First-principles data

[PET-MAD-S 1.6+D3(BJ) (machine-learned potential)] Sb2Te3 (No. 166), -0.5% biaxial strain parallel to (0001): lowest optical phonon at the zone centre (negative if imaginary) = 53.12 cm⁻¹
[PET-OMat-S (machine-learned potential)] Ru2VN3 (P-6): lowest optical phonon at the zone centre (negative if imaginary) = -135.5 cm⁻¹
[MACE-MPA-0 (machine-learned potential)] IrPtNi6Si8 (No. 6): lowest optical phonon at the zone centre (negative if imaginary) = 70.42 cm⁻¹
[LDA] Bi2Te3 (No. 166), +1.6% biaxial strain parallel to (0001): lowest optical phonon at the zone centre (negative if imaginary) = 43.42 cm⁻¹
[PET-OMat-S+D3(BJ) (machine-learned potential)] ordered AlSb0.75P0.25 (No. 215), -3% biaxial strain parallel to (001): lowest optical phonon at the zone centre (negative if imaginary) = 57.35 cm⁻¹
[PBE+D3(BJ)] WS2 (No. 194), uniaxially strained by +0.75% along [1-100]: lowest optical phonon at the zone centre (negative if imaginary) = 29.67 cm⁻¹, mean electronic relative permittivity = 11.64, long-wavelength refractive index (mean over directions) = 3.412 [measured: unstrained WS2 (3R, R3m): electronic permittivity = 6.8 (along c, from reflectance at 0.83 um, at liquid-nitrogen temperature); unstrained WS2 (layered, uniaxial, P63/mmc): refractive index = 2.44 (at 1550 nm, along c, spectroscopic ellipsometry)]
[PET-OMAD-S (machine-learned potential)] ordered In0.75Al0.25P0.875As0.125 (No. 156): lowest optical phonon at the zone centre (negative if imaginary) = 27.42 cm⁻¹
[PBEsol] ordered Mg0.25Zn0.75O (No. 156), uniaxially strained by -1% along [0001]: lowest optical phonon at the zone centre (negative if imaginary) = 76.86 cm⁻¹
[SevenNet-0 (machine-learned potential)] V3Fe (No. 225): lowest optical phonon at the zone centre (negative if imaginary) = 74.70 cm⁻¹
[PBEsol] InGa2P2As (No. 156): lowest optical phonon at the zone centre (negative if imaginary) = 44.75 cm⁻¹
[PET-OMAD-S (machine-learned potential)] BaSrTi2O6 (P4mm): lowest optical phonon at the zone centre (negative if imaginary) = -86.00 cm⁻¹
[PBEsol] Cu3Au-type Pt3Zn: lowest optical phonon at the zone centre (negative if imaginary) = 111.6 cm⁻¹
[GFN1-xTB (tight binding)] ordered MoS0.5Se1.5, nanosheet, uniaxially strained by +4% along a shortest lattice vector: lowest optical phonon at the zone centre (negative if imaginary) = 85.73 cm⁻¹
[GFN1-xTB (tight binding)] anatase (TiO2), uniaxially strained by -2% along [001]: lowest optical phonon at the zone centre (negative if imaginary) = 29.29 cm⁻¹
[PET-OMat-S+D3(BJ) (machine-learned potential)] HfSe2, sheet: lowest optical phonon at the zone centre (negative if imaginary) = 81.07 cm⁻¹
[PBE] Cs2TlPb3I9 (No. 164): lowest optical phonon at the zone centre (negative if imaginary) = -32.66 cm⁻¹
[PBE] cuprite-type Ag2O: lowest optical phonon at the zone centre (negative if imaginary) = 44.84 cm⁻¹
[PBE] SnSi3Ge4 (P-43m): lowest optical phonon at the zone centre (negative if imaginary) = 71.30 cm⁻¹
[PBE+D3(BJ)] ScAlO3 (R3m): lowest optical phonon at the zone centre (negative if imaginary) = 129.7 cm⁻¹, mean electronic relative permittivity = 4.178, long-wavelength refractive index (mean over directions) = 2.044, birefringence (extraordinary less ordinary index) = -0.032
[PET-OMAD-S (machine-learned potential)] Sc3GaGe (No. 221): lowest optical phonon at the zone centre (negative if imaginary) = -34.87 cm⁻¹
[LDA] PbO (Pmn21), +1.6% biaxial strain in the (010) plane (remark: doubtful): lowest optical phonon at the zone centre (negative if imaginary) = 49.92 cm⁻¹
[PET-OMat-S (machine-learned potential)] IrCoNiPdSi8 (No. 160): lowest optical phonon at the zone centre (negative if imaginary) = 52.08 cm⁻¹
[PBEsol] chalcopyrite-type ZnSnSb2, under 2 GPa: lowest optical phonon at the zone centre (negative if imaginary) = 36.05 cm⁻¹
[rigid-ion Morse (force field)] ZrO2 (No. 137), under 5 GPa (remark: doubtful: this method may have relaxed the cell to another structure than the given one): lowest optical phonon at the zone centre (negative if imaginary) = 457.4 cm⁻¹
[LDA] hcp Ag (No. 194): lowest optical phonon at the zone centre (negative if imaginary) = 74.89 cm⁻¹
[PET-MAD-S 1.6 (machine-learned potential)] MgHg2SeTe2 (No. 156): lowest optical phonon at the zone centre (negative if imaginary) = 10.84 cm⁻¹
[SevenNet-l3i5 (machine-learned potential)] NbSe2, sheet, on the lattice of MoSe2: lowest optical phonon at the zone centre (negative if imaginary) = 124.8 cm⁻¹
[LDA] MgO, uniaxially strained by -0.8% along [111]: lowest optical phonon at the zone centre (negative if imaginary) = 419.3 cm⁻¹, mean electronic relative permittivity = 3.092, long-wavelength refractive index (mean over directions) = 1.758, birefringence (extraordinary less ordinary index) = -0.006 [measured: unstrained MgO (Fm-3m): electronic permittivity = 2.95 (square of refractive index), refractive index = 1.74 (at 589 nm)]
[PBE+D3(BJ)] ordered Mg0.5Zn0.5Br2 (No. 10): lowest optical phonon at the zone centre (negative if imaginary) = 69.16 cm⁻¹, mean electronic relative permittivity = 3.893, long-wavelength refractive index (mean over directions) = 1.973
[GFN1-xTB (tight binding)] AlB3N3P (No. 8): lowest optical phonon at the zone centre (negative if imaginary) = 149.4 cm⁻¹
[PET-OMAD-S (machine-learned potential)] LaIrP (No. 109), -0.75% biaxial strain parallel to (110): lowest optical phonon at the zone centre (negative if imaginary) = -57.71 cm⁻¹
[SCAN] hcp Mg (P63/mmc), at 4 GPa: lowest optical phonon at the zone centre (negative if imaginary) = 144.0 cm⁻¹